First-principles data

Task: estimate the PBE result for a sheet of Sb2Se2Te (-1.5% biaxial strain in its plane).
Answer: strain-induced change in total energy 4.080 meV per atom and average in-plane stress (tensile positive) -1.351 N/m

Task: estimate the PBEsol result for GeSb2Se4 (space group R-3m) (+1.5% biaxial strain in the (0001) plane).
Answer: V/N 24 Å^3/atom

Q: What does LDA give for tetragonal MnCo7 intermetallic (space group P4/mmm)?
A: The calculated VBM–CBM gap is 0.0 eV.

Task: estimate the WC result for B2 TiZn (+1.6% biaxial strain in the (001) plane).
Answer: lowest zone-centre optic mode frequency (negative when imaginary) 231.3 cm⁻¹

Task: estimate the GLLB-SC result for trigonal Cd3Se2Te (space group P3m1) (+1% biaxial strain in the (0001) plane).
Answer: calculated smallest direct gap 0.707 eV

Q: What does PBEsol+D3 give for an isolated sheet of InGaS2 (indium gallium sulfide)?
A: The average in-plane Young's modulus of the sheet is 66.38 N/m.

Task: estimate the SevenNet-l3i5 (machine-learned potential) result for B2 MgAg (space group Pm-3m).
Answer: isotropic aggregate VP 3.683 km/s, speed of sound (shear waves, polycrystal) 1.496 km/s and θD from elastic constants 190.4 K

Q: What does PBEsol give for manganese(II) aluminate spinel (space group Fd-3m)?
A: The V/N is 10 Å^3/atom.

Q: What does rev-vdW-DF2 give for trigonal PbGeCSi (space group P3m1) (at 3 GPa)?
A: The relative change in volume ΔV/V0 is -4.784 %.

Task: estimate the PBEsol result for monoclinic Mn2IrCo intermetallic (space group C2/m) (at 5 GPa) (remark: not the ground state).
Answer: unit cell dimension a 8.296 Å, unit-cell edge length b 2.547 Å, c lattice constant 4.301 Å, density ρ 13.41 g/cm^3, average nearest-neighbor distance 2.434 Å and shortest Ir–neighbor distance in the first coordination shell 2.499 Å

Q: What does LDA give for an isolated sheet of Ta4MoS10 (tantalum molybdenum sulfide)?
A: The calculated VBM–CBM gap is 0.0 eV.

Task: estimate the PBE result for orthorhombic CsTlIF2 (space group Imm2).
Answer: density ρ 4.974 g/cm^3, average nearest-neighbor distance 2.585 Å, unit cell dimension a 8.716 Å, unit-cell edge length b 9.728 Å, c lattice constant 7.909 Å and mean distance between the I site and its first-shell neighbors 2.951 Å

Q: What does PET-OMAD-S+D3(BJ) (machine-learned potential) give for orthorhombic B2Al2P3As (space group Amm2)?
A: The V/N is 16 Å^3/atom.

Task: estimate the MACE-MPA-0 (machine-learned potential) result for rhombohedral yttrium orthoscandate (space group R3c).
Answer: V/N 13 Å^3/atom

Task: estimate the LDA result for tetragonal BaSrIrO4 (barium strontium iridium oxide) (space group I4mm) (remark: doubtful: it includes the strain energy of another functional's geometry).
Answer: ΔEf -2.3 eV/atom

Task: estimate the HSE06@PBE result for an isolated sheet of WMoS4 (tungsten molybdenum sulfide) (+3.2% uniaxial strain along a shortest lattice vector).
Answer: EA 3.8 eV

Q: What does MACE-MPA-0+D3(BJ) (machine-learned potential) give for MgGeN2 (space group R3m) (+0.8% biaxial strain in the (0001) plane)?
A: The strain-induced change in total energy is 1.480 meV per atom and the mean in-plane stress (negative in compression) is 2.405 GPa.

Task: estimate the LDA result for hexagonal MoWSe4 (molybdenum tungsten selenide) (space group P-6m2).
Answer: V/N 19 Å^3/atom

Task: estimate the PBEsol result for rhombohedral ReMnPt4Ga2 intermetallic (space group R-3m).
Answer: unit cell dimension a 4.314 Å, c lattice constant 21.93 Å, density ρ 16.37 g/cm^3 and average nearest-neighbor distance 2.586 Å

Q: What does TPSS give for orthorhombic titanium orthosilicate (space group Cmmm)?
A: The V/N is 9 Å^3/atom.

Q: What does PBEsol give for M-type LuTaO4 (space group C2/c)?
A: The ΔEf is -3.3 eV/atom.

Task: estimate the PBEsol result for rhombohedral hafnium titanate (space group R-3m).
Answer: unit cell dimension a 3.491 Å, c lattice constant 16.79 Å, density ρ 8.162 g/cm^3 and average nearest-neighbor distance 2.088 Å
In the lab, HfTiO4 (Pbcn) shows a density of 7.21 g/cm³.

Task: estimate the PBEsol result for AuCu3-type YIn3 (space group Pm-3m).
Answer: unit cell dimension a 4.566 Å, density ρ 7.558 g/cm^3 and average nearest-neighbor distance 3.229 Å
As measured, it has a = 4.593 Å.

Task: estimate the PBE result for L10 NiCu.
Answer: V/N 11 Å^3/atom

Task: estimate the Tersoff (force field) result for monoclinic Ge2Si (space group C2/m) (at 2 GPa).
Answer: V/N 21 Å^3/atom

Q: What does PET-OMAD-S (machine-learned potential) give for tetragonal Pt8In2As (platinum indium arsenide) (space group P4/mmm)?
A: The V/N is 16 Å^3/atom.

Task: estimate the r²SCAN result for trigonal WVSe2Te2 (space group P3m1).
Answer: electronic density of states near the Fermi level (within about 0.4 eV) 0.228 states/eV per atom, spin polarization near the Fermi level 2.87 % and maximum spin magnetic moment on a single atom 1.073 μ_B

Q: What does PBEsol give for wurtzite SiGe (+3% biaxial strain in the (0001) plane, other dimensions held)?
A: The calculated VBM–CBM gap is 0.0 eV.
Experiment gives Si0.5Ge0.5 (alloy, amorphous) an optical gap of 1.45 eV (film, hydrogenated a-Si,Ge:H, about 50 at.% Ge, glow discharge, Tauc plot).

Q: What does rev-vdW-DF2 give for tetragonal ZnCu2WO4 (zinc copper tungsten oxide) (space group P4/mmm)?
A: The ΔEf is -0.7 eV/atom.

Q: What does PW91 give for orthorhombic SnGeO4 (space group Cmmm) (+1.5% uniaxial strain along [100])?
A: The calculated VBM–CBM gap is 0.9 eV.

Task: estimate the SevenNet-0 (machine-learned potential) result for In2GaAlS6 (space group Cm) (remark: without LO-TO splitting).
Answer: highest phonon wavenumber at q = 0 (without LO–TO splitting) 383 cm⁻¹

Q: What does Tersoff (force field) give for rhombohedral GeSi13 (space group R3m) (-1% uniaxial strain along [1-100])?
A: The strain-induced change in total energy is 0.879 meV per atom and the uniaxial tensile stress (negative in compression) is -1.386 GPa.